Simulation summary

In4SeS3 (Cm), -1% biaxial strain in the (100) plane; rVV10; lowest ω_opt(Γ) (< 0 if imaginary): 42.75 1/cm
Mn3Sr2As2O2 (I-4m2), on the lattice of Ba2Mn3As2O2; GGA-PBEsol; electronic density of states near the Fermi level (within about 0.2 eV): 0.407 states/eV per atom; spin polarisation in the vicinity of the Fermi level: -45.03 %; largest on-site spin moment: 3.647 μ_B [measured: unstrained Mn3Sr2As2O2 (I4/mmm): ordered moment = 3.4 μB (for Mn in the Mn₂As₂ layers, at 4 K, by neutron diffraction)]
BaAu2O4 (I41/a), +2.4% uniaxial strain along [001], other dimensions held; GGA-PBEsol; calculated Eg: 1.39 eV
AuPt5 (P4/mmm), +2.4% biaxial strain in the (001) plane; r2SCAN+SOC (remark: doubtful); E_strain: 8.925 meV per atom
Ba2ScAsO6 (Fm-3m); r²SCAN; calculated Eg (direct): 3.421 eV
GaInHf2 (Amm2); GGA-PBEsol (remark: without LO-TO splitting); highest optical phonon frequency at Γ: 225 1/cm
Sn3Ag2 (P-3m1); AM05; formation energy: 0.05 eV atom⁻¹
PtIrMoW (Pmmm); r²SCAN; formation energy: -0.28 eV atom⁻¹
Cu3Pt (Pmmm); PET-OMAD-S (machine-learned potential) (remark: without LO-TO splitting); highest optical phonon frequency at Γ: 234 1/cm
InRh2Nb2 (I4/mmm); r²SCAN; atomic volume: 16.9 Å^3/atom
Cd5S4Se (R3m); GGA-PBEsol; lowest ω_opt(Γ) (< 0 if imaginary): 26.40 1/cm
RhSn (P63/mmc); PET-OMAD-S (machine-learned potential); incompressibility: 140 GPa
NiPb2N2 (Fmmm); GGA-PBEsol (remark: doubtful: it relaxed to a cell whose proportions differ from the given one's by over 8%); total magnetic moment per atom: 0.00 μB/atom
TlAuMg4 (I422); HSE; calculated Eg: 0.00 eV
Al4Rh5W (P4/mmm); GGA-PBEsol (remark: without LO-TO splitting); highest optical phonon frequency at Γ: 410 1/cm
Hg4MgS4Se (R3m), +1.6% biaxial strain in the (0001) plane, other dimensions held; CHGNet 0.3.0 (machine-learned potential); lowest ω_opt(Γ) (< 0 if imaginary): 14.54 1/cm
PdCo2Mn (P4mm); HSE; calculated Eg: 0.00 eV
PbSnIn8 (C2/m), -0.8% biaxial strain in the (010) plane; HSE (remark: doubtful: the k-mesh, or the interpolation on it, may be too coarse); E_strain: 0.626 meV per atom
Cd4Be2STe5 (P3m1); HSE; average electron effective mass: 0.18 m0
Ga2Al3As4Sb (R3m); r²SCAN; lowest ω_opt(Γ) (< 0 if imaginary): 43.89 1/cm; average lattice thermal conductivity at room temperature: 31.48 W/(m K); lattice thermal conductivity perpendicular to the c axis at room temperature: 36.31 W/(m K); lattice thermal conductivity in the c direction at room temperature: 21.83 W/(m K); isotopically pure lattice thermal conductivity κ_pure at room temperature, averaged over x, y and z: 32.03 W/(m K)
NbIr2Cu (P4/mmm); PET-OMat-S (machine-learned potential); formation energy: -0.31 eV atom⁻¹
Zr3Sc (P-6m2), on the lattice of YZr3; r²SCAN; calculated Eg: 0.00 eV
AuCa2N (R-3m); r²SCAN; formation energy: -0.92 eV atom⁻¹
BaHfS3 (barium hafnium sulfide) (R-3c); GGA-PBEsol; lowest ω_opt(Γ) (< 0 if imaginary): -27.66 1/cm
FeBi3O (Pm-3m); PBEsol+DMFT (remark: not the ground state); largest long-lived d-shell local moment in the paramagnetic state: 2.802 μ_B; highest instantaneous on-site magnetic moment of the d electrons: 2.887 μ_B
zinc-blende MgSe (F-43m), -1.5% biaxial strain in the (001) plane; r2SCAN+D3(BJ); lowest ω_opt(Γ) (< 0 if imaginary): 280.8 1/cm; one-third of the trace of the high-frequency dielectric tensor: 4.252; n_avg (long-wavelength limit, mean over directions): 2.062; extraordinary minus ordinary refractive index: 0.007 [measured: unstrained MgSe (rock salt, Fm-3m): refractive index = 2.44 (at 589 nm); unstrained MgSe (rock-salt, Fm-3m): electronic permittivity = 5.95]
Ir2HfMg (Fm-3m); r²SCAN; electronic density of states near the Fermi level (within about 0.2 eV): 0.064 states/eV per atom; arithmetic mean of the Voigt and Reuss shear moduli: 110.0 GPa; Young's modulus (Voigt–Reuss–Hill average): 280.1 GPa; C11: 335.2 GPa; C12: 141.5 GPa; C44: 119.8 GPa
K2GeAs2 (Ibam); MACE-MPA-0+D3(BJ) (machine-learned potential); maximum zone-centre vibrational frequency of the computational cell: 249.7 1/cm
CdBiP (I212121); WC; electronic density of states near the Fermi level (within about 0.2 eV): 0.042 states/eV per atom
AlPdTe4 (C2/m), -2.4% biaxial strain in the (001) plane; OFR2; electronic density of states near the Fermi level (within about 0.2 eV): 0.471 states/eV per atom
Zn3Cd2HgTe6 (P3m1); HSE; formation energy: -0.54 eV atom⁻¹
SrSiSO6 (P312); DSH; calculated Eg: 8.48 eV